First-principles data

trigonal Hf2MoC3 in P-3m1, No. 164, neutral C vacancy by DFT (r2SCAN) -> vacancy-induced change in total magnetic moment 0.00 Bohr magnetons
Na2SnO3 in C2/c by hybrid DFT (HSE06) -> calculated VBM–CBM gap 4.40 eV [expt.: band gap = 4.2 eV (powder, diffuse reflectance at room temperature)]